First-principles data

r²SCAN run on MgFeO3 (No. 146) finished: cell volume per atom = 10 Å³ per atom
r2SCAN+rVV10 run on CsMn2SbS (No. 63) finished: cell volume per atom = 28 Å³ per atom
PBE run on alpha-GdB3O6 finished: cell volume per atom = 10 Å³ per atom; vs expt.: volume 9.81 Å³/atom (diffraction)
r²SCAN run on Hf4Ir7Si6 (No. 229) finished: cell volume per atom = 15 Å³ per atom
r²SCAN run on KLaPtO3 (No. 59) finished: cell volume per atom = 16 Å³ per atom
r2SCAN+rVV10 run on NaAg2SI (Fmm2) finished: cell volume per atom = 24 Å³ per atom
r²SCAN run on La5YGe2N2 (P4mm) finished: cell volume per atom = 24 Å³ per atom
r2SCAN+U run on Li4NiFe3O8 (No. 8) finished: cell volume per atom = 11 Å³ per atom
HSE06 run on SrB2O3F2 (No. 185) finished: cell volume per atom = 10 Å³ per atom
r²SCAN run on UO2Cl2 (No. 139) finished: cell volume per atom = 26 Å³ per atom; vs expt.: UO2Cl2 (Pnma): volume 20.99 Å³/atom (diffraction)
r2SCAN+rVV10 run on CoBr2Cl2 (P-3m1) finished: cell volume per atom = 25 Å³ per atom
r²SCAN run on Nb3P (I-4) finished: cell volume per atom = 16 Å³ per atom
r2SCAN+U run on Cs3FeO4 (No. 19) finished: cell volume per atom = 22 Å³ per atom
HSE06 run on antifluorite Na2Se (No. 225) finished: cell volume per atom = 26 Å³ per atom; vs expt.: volume 26.31 Å³/atom (diffraction)
r²SCAN run on Ba3Co(CN)3 (P63/m) finished: cell volume per atom = 21 Å³ per atom
r²SCAN run on VMn3Rh4 (No. 229) finished: cell volume per atom = 14 Å³ per atom
r2SCAN+rVV10 run on BaSb2N4 (Pnma) finished: cell volume per atom = 14 Å³ per atom
r2SCAN+rVV10 run on Rb2MnF5 (No. 123) finished: cell volume per atom = 18 Å³ per atom
r2SCAN+rVV10 run on RbBaPS4 (Pnma) finished: cell volume per atom = 28 Å³ per atom
r²SCAN run on ordered Sr0.5Ca0.5F2 (No. 129) finished: cell volume per atom = 14 Å³ per atom
r2SCAN+rVV10 run on CsFeSe2 (No. 71) finished: cell volume per atom = 31 Å³ per atom
r²SCAN run on NiCrSe2 (No. 164) finished: cell volume per atom = 17 Å³ per atom
HSEsol run on β-AgI (P63mc) finished: cell volume per atom = 34 Å³ per atom; vs expt.: volume 34.03 Å³/atom (diffraction)
PBE run on CeCoAs (F-43m) finished: cell volume per atom = 19 Å³ per atom
r²SCAN run on PbLu2O4 (No. 63) finished: cell volume per atom = 14 Å³ per atom
r2SCAN+rVV10 run on K3NaMnO3I2 (C2/m) finished: cell volume per atom = 29 Å³ per atom
r2SCANh run on Cs2WO2F4 (C2/m) finished: cell volume per atom = 19 Å³ per atom
r2SCAN+U run on KAgMnCl6 (No. 82) finished: cell volume per atom = 26 Å³ per atom
r²SCAN run on AcCuSe2 (No. 14) finished: cell volume per atom = 25 Å³ per atom
r2SCAN+rVV10 run on LiAgO (No. 139) finished: cell volume per atom = 13 Å³ per atom
PBE run on RbSiBO4 (P31c) finished: cell volume per atom = 13 Å³ per atom
HSEsol run on Cs2Au2SnS4 (No. 70) finished: cell volume per atom = 30 Å³ per atom; vs expt.: volume 29.98 Å³/atom (diffraction)